Computed values

NaFeCl₄ [P2₁2₁2₁]
functional: r2SCAN+U+rVV10
largest spin moment within a sphere: 3.91 μB
mean spin splitting in the top 1 eV of filled states: 0.009 eV
mean spin splitting in the bottom 1 eV of empty states: 0.00 eV
best other order less best altermagnet: 1.0 meV per magnetic atom

Ba₂LaCu₂CoO₇ [Pmmm]
functional: r2SCAN+U
largest spin moment within a sphere: 1.72 μB

Ca₂Fe₇O₁₁ [C2/m]
functional: r2SCAN+U
largest spin moment within a sphere: 3.88 μB

Sc₆In₅Al [Cmmm]
functional: r2SCAN meta-GGA
largest spin moment within a sphere: 0.38 μB

Ti₄Nb₃ [I4/mmm]
functional: r2SCAN meta-GGA
largest spin moment within a sphere: 1.01 μB

ScCrBr₆ [P-31c]
functional: r2SCAN+U+rVV10
largest spin moment within a sphere: 2.91 μB

Ca₂AlRuO₆ [P4/mmm]
functional: r2SCAN meta-GGA
largest spin moment within a sphere: 1.35 μB

K3LiPa2S6 [C2/m]
functional: r2SCAN+rVV10
largest spin moment within a sphere: 0.92 μB

Pd(BF₄)F [P4/n]
functional: r2SCAN meta-GGA
largest spin moment within a sphere: 1.35 μB

ScCo₃B₂ [P6/mmm]
functional: r2SCAN meta-GGA
largest spin moment within a sphere: 0.55 μB

La₂CoPtO₆ [R-3]
functional: r2SCAN+U
largest spin moment within a sphere: 2.55 μB
observed: La2CoPtO6 (monoclinic double perovskite, P21/c): ordered moment 2.8 μB (for Co, 12 K, neutron powder diffraction)

GdSeI [Pmmn]
functional: r2SCAN+rVV10
largest spin moment within a sphere: 6.99 μB